DFT results

When orthorhombic ordered Al0.25Ga0.75N (Amm2, orthorhombic) is calculated with DFT (PBE), the volume is 11.8 Å³/atom.

When cubic YSc3Cu4 (Im-3m, cubic) is calculated with PET-OMAD-S (machine-learned potential), the volume is 17.4 Å³/atom.

When monoclinic ordered PbSi1.5Ge2.5 (C2, monoclinic) is calculated with PET-MAD-S 1.6 (machine-learned potential), the volume is 25.0 Å³/atom.

Measurements on InSb (F-43m) find a volume of 33.98 Å³/atom (diffraction). When beta-tin-type InSb (I-4m2, tetragonal) is calculated with DFT (r2SCAN), the volume is 27.6 Å³/atom.